| Crystal | Symmetry | Method | Remark | Theoretical E_gap [eV] | experiment |
|---|---|---|---|---|---|
| tetragonal Ba3Hf2O7 | I4/mmm | DD-r²SCANH with spin-orbit coupling | - | 6.15 | - |
| Zr2SeS5 | Pm | DD-r²SCANH with spin-orbit coupling | - | 2.04 | - |
| Ga2Si2O7 | P21/c | r²SCAN+rVV10 | - | 4.57 | - |
| orthorhombic Zr3WN6 | Cmc21 | DD-r²SCANH with spin-orbit coupling | - | 2.64 | - |
| rhombohedral Sm6NpO12 | R-3 | HSE06 | 4f levels left out | 3.73 | - |
| LiSmS2 | R-3m | DD-r²SCANH | 4f levels left out | 3.22 | - |
| Li2Sn2Se3 | C2/c | DD-RSH-CAM with spin-orbit coupling | - | 0.91 | - |
| monoclinic Sc8CoCu2 | C2/m | r²SCAN | - | 0.00 | - |
| CuHg2AlSe4 | I-42m | HSE06 | - | 0.87 | - |
| hexagonal CsSmO2 | P63/mmc | HSE06 | 4f levels left out | 4.23 | - |
| chalcopyrite-type CuPN2 | - | HSE06 | - | 3.27 | - |
| tetragonal Ag2GaAlSe4 | I-4 | DD-RSH-CAM with spin-orbit coupling | - | 2.31 | - |
| cubic CaMg3O4 | Pm-3m | HSE06 | - | 5.29 | - |
| triclinic Tm4B3C4 | P-1 | r²SCAN | 4f levels left out | 0.00 | - |
| trigonal Mg3Nb6O11 | P-3m1 | TASK | - | 0.85 | - |
| monoclinic UFeGe | - | r²SCAN | - | 0.00 | band gap 0 eV (a metal, no gap) |
| cubic Sr8Ni | Fm-3m | r²SCAN | - | 0.00 | - |
| orthorhombic Pr3Cu4Sn4 | Immm | r²SCAN | 4f levels left out | 0.00 | - |
| monoclinic YTiNbO6 | P21/c | HSE06 | - | 4.95 | - |
| monoclinic strontium tellurate | P21/c | HSE06 | - | 4.37 | - |
| MgZr2Cd | P4mm | r²SCAN | - | 0.00 | - |
| MgAlH5 | C2221 | an optimally tuned hybrid | - | 5.70 | - |
| tetragonal NaAlTe2 | I4/mcm | HSE06 | - | 2.06 | - |
| rhombohedral Gd3YO6 | R-3 | r²SCAN | - | 4.35 | - |